Simulation summary

Compound & Symmetry & System & Theory & Remark & Result & experiment \\
\hline
SnGe2C & Pmm2 & - & SevenNet-l3i5 (machine-learned potential) & doubtful: it relaxed to a cell whose proportions differ from the given one's by over 8% & volume 19.9 Å³/atom & - \\
MgNbN2 & R-3m & - & r2SCAN+SOC & - & density of states within about 0.4 eV of the Fermi level 0.336 states/eV per atom & - \\
kesterite-type Cu2ZnSnSe4 & - & -1% uniaxial strain along [001] & r2SCAN & - & volume 23.0 Å³/atom & unstrained Cu2ZnSnSe4 (I-42m): volume = 22.93 Å³/atom (diffraction) \\
Sc6In3PN2 & C2/m & - & HSE12s & - & theoretical band gap 0.00 eV & - \\
ordered HgS0.8Se0.2 & R3m & - & Stillinger-Weber (force field) & - & lowest optical phonon at the zone centre (negative if imaginary) 29.59 cm⁻¹ & - \\
CdAgCl3 & P-31m & - & HSE06 & - & theoretical band gap 3.72 eV & - \\
SrAgPO4 & Cmcm & - & r2SCAN & - & mean electron mass 0.43 m_e & - \\
Ba2ReH7 & Cm & -1.6% biaxial strain in the (001) plane & PBEsol & - & volume 13.6 Å³/atom & - \\
NbTiS3Te & P3m1 & - & HSE06+D3(BJ) & - & density of states within about 0.2 eV of the Fermi level 0.457 states/eV per atom; elastic constant C11 80.01 GPa; elastic constant C12 128.7 GPa; elastic constant C13 6.15 GPa; elastic constant C33 81.35 GPa; elastic constant C44 16.19 GPa & - \\
InGa4P4Sb & R3m & - & HISS & - & theoretical band gap 0.00 eV & - \\
BaPb2O3 & Imma & - & DSH & - & theoretical smallest direct gap 2.756 eV & - \\
NaAgF2 & P21/m & +2% uniaxial strain along [100], other dimensions held & r2SCAN+D3(BJ) & without LO-TO splitting & top optical phonon 314 cm-1 & - \\
Rb2LiAlF6 & P-3m1 & - & AM05 & - & energy of formation -3.20 eV/atom & - \\
zinc-blende ZnO & - & -2.4% uniaxial strain along [001] & PBEsol0 & - & lowest optical phonon at the zone centre (negative if imaginary) 397.9 cm⁻¹ & - \\
CoZn3 & I4/mmm & - & r2SCAN & doubtful: a missing or small moment may come from starting with too little spin, or none; without LO-TO splitting & top optical phonon 228 cm-1 & - \\
In2Al & C2/m & on the lattice of In2Sn & SOGGA11 & doubtful & density of states within about 0.2 eV of the Fermi level 0.518 states/eV per atom & - \\